First-principles data

HSE12s predicts that YRuAl$_{2}$ [Cmcm] has a cell volume per atom of 18.7 Å³ per atom.
r2SCAN predicts that CsKPbF$_{6}$ [P3m1] (under biaxial strain of -1% in the (0001) plane) has a cell volume per atom of 18.0 Å³ per atom.
r2SCAN gives PtAu$_{5}$ [Cmmm] (under biaxial strain of -3.6% in the (100) plane) a cell volume per atom of 16.8 Å³ per atom.
Experiment gives unstrained CuAlCOCl4 (P-1) a volume of 24.41 Å³/atom (298 K, diffraction). r2SCAN+D4 predicts that CuAlCOCl$_{4}$ [P$\bar{1}$] (under uniaxial strain of +1% in the [100] direction) has a cell volume per atom of 23.2 Å³ per atom.
vdW-DF-cx predicts that Li$_{2}$AlIrO$_{4}$ [P2/m] (under biaxial strain of +2% in the (100) plane) has a cell volume per atom of 9.4 Å³ per atom.
HSE06 gives La2FeAlO6 [I4/m] (remark: not the ground state) a cell volume per atom of 11.4 Å³ per atom.
PET-OMat-S+D3(BJ) (machine-learned potential) gives MgZnSSe [R3m] (under biaxial strain of -1.6% in the (10$\bar{1}$0) plane) a cell volume per atom of 22.1 Å³ per atom.
PBEsol gives CaHg$_{4}$S$_{3}$Te$_{2}$ [R3m] a cell volume per atom of 29.9 Å³ per atom.
r2SCAN+rVV10 gives Pb$_{2}$SBr$_{2}$ [R$\bar{3}$m] a cell volume per atom of 31.2 Å³ per atom.
CHGNet 0.3.0 (machine-learned potential) predicts that Cu3TaS2Te2 [Cmm2] (at 2 GPa) has a cell volume per atom of 21.9 Å³ per atom.
PET-MAD-S 1.6 (machine-learned potential) gives BaLaIr [P3m1] a cell volume per atom of 38.3 Å³ per atom.
TM predicts that CdZn$_{3}$O$_{4}$ [P$\bar{4}$m2] has a cell volume per atom of 13.0 Å³ per atom.
PBEsol gives Mg$_{3}$Hg$_{2}$ZnSe$_{6}$ [P3m1] a cell volume per atom of 26.4 Å³ per atom.
PBEsol predicts that In$_{5}$AlN$_{5}$As [P3m1] has a cell volume per atom of 16.2 Å³ per atom.
HSE06 gives RbK2ReO4 [I-4, #82] (biaxial ε∥ = -1.6%, (001) plane) a cell volume per atom of 19.8 Å³ per atom.
r2SCAN gives HfNi$_{4}$Al$_{3}$ [P4/mmm] a cell volume per atom of 12.9 Å³ per atom.